Rb3(B12H12)I (R-3m): theory against experiment

Volume
- calculated, r²SCAN: 12.84 Å³/atom
- measured: 12.90 Å³/atom (diffraction)